First-principles data

compound	space group	system	method	result	expt.
InGa3AlSb5	R3m	-1% biaxial strain in the (0001) plane	GAM	calculated VBM–CBM gap 0.00 eV	-
ordered Mg₀.₅Zn₀.₅O	P3m1, no. 156	ε_biax = +2% in the (0001) plane	r²SCAN0	calculated VBM–CBM gap 4.36 eV	Mg0.5Zn0.5O (alloy, P63mc): band gap 4.5 eV (film)
Rh₃Au	Pm3̄m, no. 221	-	LDA (VWN)	DOS near EF (about ±0.4 eV) 1.747 states/eV per atom; maximum local spin moment 0.000 μ_B	-
ZrNb3O6	R-3	-	GGA-PBEsol	bulk modulus B 143 GPa	-